1. tetragonal CoPtNi2GeSi (space group P4mm): HSE06 hybrid DFT mean atomic volume 12.2 A^3/atom
2. orthorhombic AgTlSe (space group Pnma), under biaxial strain of -2.4% in the (010) plane: DFT (PBEsol) mean atomic volume 23.0 A^3/atom; vs experimental value: unstrained AgTlSe (Pnma): volume 25.11 Å³/atom (diffraction)
3. tetragonal KAcPb2Se4 (space group I4/mmm): DFT (PBEsol) mean atomic volume 30.1 A^3/atom
4. tetragonal AgCuZnTiSe4 (space group I-4): HSE12 mean atomic volume 23.8 A^3/atom